Simulation summary

PbC₄NH₅S₂ (space group P-1, no. 2) / r²SCAN / energy above the convex hull 148 meV/atom / atomisation energy per atom 4.41 eV per atom / ρ 3.29 g/cc / formation energy with SOC -0.116 eV per atom
GaH₂P₃O₁₀ (space group P2₁/c, no. 14) / r²SCAN / principal EFG component Vzz at the Ga site -2.29 ×10²¹ V/m² / asymmetry parameter η of the Ga EFG tensor 0.65 / magnitude of e²qQ/h at the Ga site 9.46 MHz / highest pure quadrupole resonance frequency of gallium 5.06 MHz
Ti₃Pd₆Sn (space group P-1, no. 2) / r²SCAN / number of 3d electrons per titanium atom in filled states 2.7 / occupied Ti 3d band centre relative to EF -2.09 eV / number of 4d electrons per palladium atom in filled states 9.3 / occupied Pd 4d band centre relative to EF -3.64 eV / number of 5s electrons per tin atom in filled states 1.4 / occupied Sn 5s band centre relative to EF -8.13 eV
La₂Co₂SnGeC (space group Cm, no. 8) / r²SCAN / perceptual lightness L* 73 / a* coordinate in CIELAB color space 2 / b* 2 / C* (CIELAB color) 3
strontium metasilicate (SrSiO₃) (space group P-1, no. 2) / HSE / theoretical band-gap energy 6.19 eV
Ba2Sr3Ca3 (space group Pmmm) / r²SCAN / single-crystal elastic constant C44 10.5 GPa / single-crystal elastic constant C55 10.7 GPa / single-crystal elastic constant C66 9.6 GPa
LaYRu₂Ga₂ (space group P-3m1, no. 164) / r²SCAN / ε2 at 3 eV excluding the intraband (Drude) term 13 / ε2 at 5 eV excluding the intraband (Drude) term 4.4
LiSbSeS (space group Cc, no. 9) / r²SCAN / first-neighbor distance r(Sb–S) 2.37 Å / first-neighbor distance r(Li–S) 2.64 Å / first-neighbor distance r(Sb–Se) 2.70 Å
Mg₆Zn₇ (space group R-3m, no. 166) / r²SCAN / zinc 3d density of states at the Fermi energy per eV per zinc atom 0.006
La₂AuAl₇ (space group P4mm, no. 99) / r²SCAN / bare Drude plasma energy 2.64 eV / lowest principal unscreened plasma frequency 2.17 eV / energy of the lowest-lying plasmon 13.34 eV / plasmonic figure of merit −ε′/ε″ at 633 nm 0.11 / solar absorptivity of the opaque material 37 % / daylight transmission at 10 nm thickness 18 %
CoVSe₄ (space group Pmn2₁, no. 31) / HSE / maximum absolute local magnetic moment on V (atomic-sphere integration) 1.08 μB / maximum absolute local magnetic moment on Co (atomic-sphere integration) 0.13 μB / maximum absolute local magnetic moment on Se (atomic-sphere integration) 0.12 μB
olivine-type magnesium thioaluminate / r²SCAN / density of states effective mass for electrons 1.3 mₑ / 300 K effective density of conduction-band states NC 3.5e+19 per cm³ / splitting between the lowest and second-lowest conduction bands 0.28 eV / hole effective mass 1.7 mₑ / mdh* 4.1 mₑ / effective density of states in the valence band at 300 K 2.1e+20 per cm³
KCN (space group R3m) / r²SCAN / density of states effective mass for electrons 1.7 mₑ / 300 K effective density of conduction-band states NC 5.8e+19 per cm³ / splitting between the lowest and second-lowest conduction bands 0.00 eV / hole effective mass 3.3 mₑ / mdh* 5.3 mₑ / effective density of states in the valence band at 300 K 3.1e+20 per cm³
SbTe₂Se₆ (space group C2/m, no. 12) / r²SCAN+rVV10 (remark: metallic, and in good metals electrons carry most of the heat) / B/G 2.27 / P-wave velocity VP 2.96 km/s / transverse sound velocity 1.56 km/s / vm 1.75 km/s / ΘD 172 K / minimum lattice thermal conductivity 0.37 W m-1 K-1
NbV₅(PO₄)₆ (space group P1, no. 1) / HSE / theoretical band-gap energy 1.86 eV
YNi₄Pt (space group F-43m, no. 216) / r²SCAN / magnitude of ms(Ni) with SOC 0.52 μB / magnitude of ms(Pt) with SOC 0.17 μB / total spin magnetic moment with spin-orbit coupling 1.83 μB per formula unit
monoclinic strontium metaniobate / r²SCAN / shear modulus of elasticity 62.3 GPa / tensile modulus 159 GPa / Poisson's ratio σ 0.28 / ρ 5.14 g/cc / hydrostatic bulk modulus 118 GPa / universal anisotropy factor AU 0.28; vs expt.: density = 5.11 g/cm³ (monoclinic, 298 K)
Y4Ge2C (space group Cmce) / r²SCAN / wavelength of the reflectance dip 430 nm / reflectivity at the bottom of the spectral dip 37 %
La₈SnBi₅ (space group I-4, no. 82) / r²SCAN+rVV10 / volume dependence of the magnetic moment, ∂ln m/∂ln V 2.17 / hydrostatic bulk modulus 52.0 GPa
ordered RhIn₀.₂Al₀.₈ (space group P4/mmm, no. 123) / r²SCAN / ρλ along the worst axis 19.2 ×10⁻¹⁶ Ω m²
Ni₂IrCu (space group P4/mmm, no. 123) / r²SCAN / Fermi-level DOS including spin-orbit effects 0.85 per eV per atom / cohesive energy per atom with spin-orbit coupling (SOC) 4.81 eV per atom
ordered AgIn₀.₅Ga₀.₅Te₂ (space group I-42m, no. 121) / r²SCAN / r2SCAN gap without SOC 0.23 eV; vs expt.: AgIn0.5Ga0.5Te2 (alloy, I-42d): band gap = 1.12 eV (film, 295 K, optical absorption edge)
Cs₃K₃MnCl₈ (space group R-3m, no. 166) / r²SCAN+U+rVV10 / magnitude of e²qQ/h at the K site 2.48 MHz / highest pure quadrupole resonance frequency of potassium 1.27 MHz / principal EFG component Vzz at the Mn site 0.35 ×10²¹ V/m² / asymmetry parameter η of the Mn EFG tensor 0.00 / magnitude of e²qQ/h at the Mn site 2.76 MHz / highest pure quadrupole resonance frequency of manganese 0.829 MHz
Sc₅AsS₅ (space group C2/m, no. 12) / r²SCAN / perceptual lightness L* 51 / a* coordinate in CIELAB color space -3 / b* -11 / C* (CIELAB color) 12